DFT results

HSE06@PBE gives Al3GaN4 (#8) ((001)-plane biaxial strain: -1.5%) a theoretical band gap of 5.00 eV. When Al0.75Ga0.25N (alloy, wurtzite, P63mc) is measured, the band gap is 5.25 eV (film, 300 K, deep-UV photoluminescence).